Calculated properties

Formula & Space group & Case & Functional & Remark & Result & measured \\
\hline
Pb2O3 & Pnma & (001) surface, 5.9 Å film & WC & doubtful: it includes the strain energy of another functional's geometry & specific surface energy 0.54 J m⁻² & - \\
Mg$_2$Sc$_6$N (magnesium scandium nitride) & Fm$\bar{3}$m & Va$_{N}^{0}$ defect, calculated in a cell of 36 atoms & PBEsol & - & mean density of states in a window of roughly ±0.4 eV centred on E$_F$ 1.272 states/eV per atom & - \\
Y-Zr-Bi compound YZrBi & I4/mmm & (100) surface plane, 4.3 Å thick film & mBEEF & doubtful: it includes the strain energy of another functional's geometry & specific surface energy 1.26 J m⁻² & - \\
CsLaSnF$_6$ (cesium lanthanum tin fluoride) & P321 & - & PBEsol & doubtful & directionally averaged hole effective mass (harmonic mean) 2.785 m₀ & - \\
Y-Rh-Au compound Y$_4$Rh$_2$Au & - & slab cut parallel to the (10$\bar{1}$1) plane, about 12 Å thick, orientation given in the ordered crystal's axes, with lanthanum in place of the outermost yttrium & PBEsol & - & mean density of states in a window of roughly ±0.2 eV centred on E$_F$ 0.772 states/eV per atom & - \\
Ti-Ta-Mo-Co compound Ti$_2$TaMoCo$_8$ & Pmm2 & Ti-site vanadium (next to 12 Co, 2 Ta and 2 Ti), 1/4 substitution & SevenNet-l3i5 (machine-learned potential) & - & substitutional energy 0.66 eV & - \\
Ti3Ga & - & (111) film, about 9 Å thick, with Au for the outermost Ga & WC & - & mean density of states in a window of roughly ±0.2 eV centred on E$_F$ 1.278 states/eV per atom; spin polarization near the Fermi level -0.95 %; largest single-site spin moment (m$_{max}$) 0.220 Bohr magnetons & - \\
NbCo2Sn & Pmma & neutral Sn vacancy (14-fold site), 32-atom cell & HSE03 & - & mean density of states in a window of roughly ±0.4 eV centred on E$_F$ 0.230 states/eV per atom; spin polarization near the Fermi level 53.79 %; net spin magnetization integrated over the cell 20.09 Bohr magnetons; largest single-site spin moment (m$_{max}$) 1.653 Bohr magnetons & - \\
barium magnesium fluoride (BaMgF$_4$) & Cmcm & Au$_{Mg}$ defect, 1/4 substitution & HISS & - & calculated width of the largest electronic gap close to E$_F$ 4.367 eV; calculated E$_{gap}$ (HOMO-LUMO) 4.367 eV; net spin magnetization integrated over the cell 1 Bohr magnetons; largest single-site spin moment (m$_{max}$) 0.697 Bohr magnetons & undoped BaMgF4 (Cmc21): optical gap = 9.5 eV (absorption onset from transmission and excitation spectra) \\
Ru$_2$AlSi (ruthenium aluminum silicide) & P4/mmm & (110) surface plane, 6.2 Å thick film & r²SCAN & - & mean NN distance 2.499 Å; extent of the slab's atomic coordinates along the surface normal 4.167 Å; smallest interatomic separation 2.462 Å & - \\
Pd$_8$SbTe$_2$ & C2/m & (100) surface plane, 7.1 Å thick film & optPBE-vdW & doubtful: it includes the strain energy of another functional's geometry & specific surface energy 0.59 J m⁻² & - \\
Ba-Rh-Cu compound BaRhCu$_2$ & R3m & Sr$_{Ba}$ defect, 1/8 substitution & SevenNet-l3i5 (machine-learned potential) & - & substitutional energy -0.11 eV & - \\